{"compound": "TiTaW2", "space_group": "P4mm, no. 99", "method": "DFT (r2SCAN)", "a-axis length [Å]": 3.175, "unit cell dimension c [Å]": 6.559}
{"compound": "ordered Mg0.5Cd0.5Se", "space_group": "Cm, no. 8", "system": "Ga incorporated on the Cd sublattice (Ga_Cd) (site 2 of 2), substituted fraction x = 1/8", "method": "DFT (r2SCAN)", "a-axis length [Å]": 14.16, "length of lattice vector b [Å]": 4.280, "unit cell dimension c [Å]": 7.373, "mean distance between the dopant and its 4 nearest neighbours [Å]": 2.575, "change in average atomic volume [%]": -0.062}
{"compound": "La8Ge3AsTe4", "space_group": "R-3m, no. 166", "method": "DFT (r2SCAN)", "a-axis length [Å]": 8.984, "unit cell dimension c [Å]": 22.48}
{"compound": "Sn2GeSSe5", "space_group": "P3m1, no. 156", "system": "Bi incorporated on the Sn sublattice (Bi_Sn) (site 1 of 2), substituted fraction x = 1/8", "method": "r²SCAN+D3(BJ)", "a-axis length [Å]": 3.742, "unit cell dimension c [Å]": 18.48, "mean distance between the dopant and its 6 nearest neighbours [Å]": 2.796, "change in average atomic volume [%]": 0.715}
{"compound": "Ti2IrCo", "space_group": "R-3m, no. 166", "system": "Zr incorporated on the Ti sublattice (Zr_Ti), substituted fraction x = 1/16", "method": "DFT (PBEsol)", "a-axis length [Å]": 4.295, "unit cell dimension c [Å]": 10.52, "mean distance between the dopant and its 8 nearest neighbours [Å]": 2.702, "change in average atomic volume [%]": 1.366}
{"compound": "Zn2BiSbO6", "space_group": "R-3, no. 148", "system": "F incorporated on the O sublattice (F_O), substituted fraction x = 1/18", "method": "DFT (r2SCAN)", "a-axis length [Å]": 5.359, "unit cell dimension c [Å]": 16.18, "change in average atomic volume [%]": 2.259}
{"compound": "Ga6Al15SiP20", "space_group": "Cm, no. 8", "method": "DFT (r2SCAN)", "a-axis length [Å]": 6.707, "length of lattice vector b [Å]": 11.62, "unit cell dimension c [Å]": 22.33}
{"compound": "MgYSc2Zn4", "space_group": "R-3m, no. 166", "method": "DFT (r2SCAN)", "a-axis length [Å]": 4.721, "unit cell dimension c [Å]": 23.94}
{"compound": "zinc-blende AlN", "system": "Hf incorporated on the Al sublattice (Hf_Al), 3.7% Hf doping", "method": "DFT (r2SCAN)", "a-axis length [Å]": 4.392, "mean distance between the dopant and its 4 nearest neighbours [Å]": 2.032, "change in average atomic volume [%]": 1.526}
{"compound": "ordered Cd0.25Zn0.75O", "space_group": "P-43m, no. 215", "system": "N incorporated on the O sublattice (N_O), substituted fraction x = 1/16", "method": "DFT (r2SCAN)", "a-axis length [Å]": 4.693, "mean distance between the dopant and its 4 nearest neighbours [Å]": 2.030, "change in average atomic volume [%]": 0.096}
{"compound": "La2Ag3InAl4", "space_group": "P-4m2", "system": "Cd substituting for Ag (5-fold site), 1 in 12", "method": "DFT (r2SCAN)", "a-axis length [Å]": 4.458, "unit cell dimension c [Å]": 11.05, "mean distance between the dopant and its 5 nearest neighbours [Å]": 2.701, "change in average atomic volume [%]": 0.524}
{"compound": "In4Ga3P2As5", "space_group": "Cm, no. 8", "system": "Ge incorporated on the P sublattice (Ge_P) (site 2 of 2), substituted fraction x = 1/6", "method": "DFT (r2SCAN)", "a-axis length [Å]": 7.185, "length of lattice vector b [Å]": 4.147, "unit cell dimension c [Å]": 23.96, "mean distance between the dopant and its 4 nearest neighbours [Å]": 2.528, "change in average atomic volume [%]": 0.456}
{"compound": "Ir3Si", "space_group": "I4/mcm, no. 140", "system": "Pb incorporated on the Si sublattice (Pb_Si), substituted fraction x = 1/8", "method": "DFT (r2SCAN)", "a-axis length [Å]": 5.262, "unit cell dimension c [Å]": 8.128, "mean distance between the dopant and its 8 nearest neighbours [Å]": 2.689, "change in average atomic volume [%]": 2.570}
{"compound": "MgY3Cu8", "space_group": "Cm", "system": "Au substituting for Cu (site 3 of 4), 1 in 24", "method": "DFT (r2SCAN)", "a-axis length [Å]": 8.936, "length of lattice vector b [Å]": 5.171, "unit cell dimension c [Å]": 8.987, "mean distance between the dopant and its 12 nearest neighbours [Å]": 2.863, "change in average atomic volume [%]": 1.127}
{"compound": "Co2Pd2Ni3", "space_group": "R3m", "system": "Rh substituting for Co (next to 6 Co, 3 Ni and 3 Pd), 25% Rh", "method": "DFT (r2SCAN)", "a-axis length [Å]": 2.602, "unit cell dimension c [Å]": 44.10, "mean distance between the dopant and its 12 nearest neighbours [Å]": 2.638, "change in average atomic volume [%]": 1.935}
{"compound": "Ba2LaNbO6", "space_group": "C2/m, no. 12", "method": "DFT (r2SCAN)", "a-axis length [Å]": 10.53, "length of lattice vector b [Å]": 6.092, "unit cell dimension c [Å]": 6.172}
{"compound": "Ga6Al2N5P3", "space_group": "Pm, no. 6", "method": "DFT (r2SCAN)", "a-axis length [Å]": 5.914, "length of lattice vector b [Å]": 3.414, "unit cell dimension c [Å]": 11.18}
{"compound": "Hg2Ge2PAs3", "space_group": "C2", "method": "DFT (r2SCAN)", "a-axis length [Å]": 12.66, "length of lattice vector b [Å]": 5.928, "unit cell dimension c [Å]": 5.898, "lattice angle β of the conventional cell [°]": 117.1}
{"compound": "Cs2NaVO4", "space_group": "P21/m, no. 11", "method": "DFT (r2SCAN)", "a-axis length [Å]": 6.054, "length of lattice vector b [Å]": 6.165, "unit cell dimension c [Å]": 8.318, "lab value": "a = 8.399, b = 6.247, c = 6.148 Å (diffraction, on the paper's own axes)"}
{"compound": "MgLa6Sn", "space_group": "P4/mmm, no. 123", "method": "DFT (PBEsol)", "a-axis length [Å]": 5.003, "unit cell dimension c [Å]": 9.881, "crystallographic density Dx [g/cm³]": 6.556, "mean NN distance [Å]": 3.491, "avg. distance from La to its 12 NNs [Å]": 3.523}
{"compound": "Sr2Ag2SeTeF2", "space_group": "P4mm, no. 99", "system": "Y incorporated on the Sr sublattice (Y_Sr) (site 1 of 2), substituted fraction x = 1/8", "method": "DFT (r2SCAN)", "a-axis length [Å]": 4.216, "unit cell dimension c [Å]": 9.586, "mean distance between the dopant and its 4 nearest neighbours [Å]": 2.300, "change in average atomic volume [%]": -0.682}
{"compound": "FePt3", "space_group": "P4/mmm", "system": "Ag substituting for Pt (site 1 of 2), 1 in 24", "method": "DFT (r2SCAN)", "a-axis length [Å]": 3.908, "unit cell dimension c [Å]": 3.852, "mean distance between the dopant and its 12 nearest neighbours [Å]": 2.769, "change in average atomic volume [%]": 0.385}
{"compound": "2H-BaNiO3", "space_group": "P63/mmc", "system": "As substituting for Ni, 1 in 6", "method": "DFT (r2SCAN)", "a-axis length [Å]": 5.665, "unit cell dimension c [Å]": 4.821, "mean distance between the dopant and its 6 nearest neighbours [Å]": 1.842, "change in average atomic volume [%]": 1.435}
{"compound": "Bi2Al4O9", "space_group": "Pbam, no. 55", "method": "hybrid DFT (HSE06)", "a-axis length [Å]": 7.740, "length of lattice vector b [Å]": 8.120, "unit cell dimension c [Å]": 5.697, "lab value": "a = 7.722, b = 8.112, c = 5.703 Å (diffraction, on the paper's own axes)"}
{"compound": "SrCuBi", "space_group": "P4/nmm, no. 129", "system": "Ba incorporated on the Sr sublattice (Ba_Sr), 12.5% Ba doping", "method": "DFT (r2SCAN)", "a-axis length [Å]": 4.777, "unit cell dimension c [Å]": 7.280, "mean distance between the dopant and its 10 nearest neighbours [Å]": 3.439, "change in average atomic volume [%]": 1.576}
{"compound": "CaI2", "space_group": "R-3m", "method": "r²SCAN+D3(BJ)", "a-axis length [Å]": 4.478, "unit cell dimension c [Å]": 21.10}
{"compound": "CoNi2Ga6", "space_group": "P-3m1, no. 164", "method": "DFT (r2SCAN)", "a-axis length [Å]": 3.998, "unit cell dimension c [Å]": 9.614}
{"compound": "La2Te5", "space_group": "P21/m", "method": "r²SCAN+D3(BJ)", "a-axis length [Å]": 4.459, "length of lattice vector b [Å]": 4.454, "unit cell dimension c [Å]": 22.70}
{"compound": "Pd2Ga2Cd", "space_group": "P-3m1, no. 164", "method": "DFT (r2SCAN)", "a-axis length [Å]": 4.467, "unit cell dimension c [Å]": 5.089, "crystallographic density Dx [g/cm³]": 8.775, "mean NN distance [Å]": 2.527, "avg. distance from Cd to its 6 NNs [Å]": 2.723}
{"compound": "BaCaCuO3", "space_group": "P-1, no. 2", "system": "Pb incorporated on the Ba sublattice (Pb_Ba), substituted fraction x = 1/6", "method": "DFT (r2SCAN)", "a-axis length [Å]": 3.906, "length of lattice vector b [Å]": 6.735, "unit cell dimension c [Å]": 7.172, "mean distance between the dopant and its 7 nearest neighbours [Å]": 2.735, "change in average atomic volume [%]": -0.408}
{"compound": "Sc4GeAs2Se", "space_group": "P2/m", "system": "Ti substituting for Sc (next to 3 As, 1 Ge and 2 Se), 6.25% Ti", "method": "DFT (r2SCAN)", "a-axis length [Å]": 6.680, "length of lattice vector b [Å]": 3.856, "unit cell dimension c [Å]": 6.709, "mean distance between the dopant and its 6 nearest neighbours [Å]": 2.673, "change in average atomic volume [%]": -1.059}
{"compound": "Sc3O", "space_group": "P6322, no. 182", "method": "DFT (r2SCAN)", "a-axis length [Å]": 5.637, "unit cell dimension c [Å]": 5.201}